DFT results

With r2SCAN, we obtain for NiB in I4_1/amd, no. 141 a cell volume per atom of 7.9 A^3/atom. In the lab, NiB (Cmcm) shows a volume of 8.02 Å³/atom (diffraction).